First-principles data

In experiments on KMgBi (P4/nmm), the band gap is 0.02 eV (single crystal, 5.2 K, scanning tunnelling spectroscopy). r²SCAN predicts that KMgBi (No. 129) has a calculated VBM–CBM gap of 1.0 eV.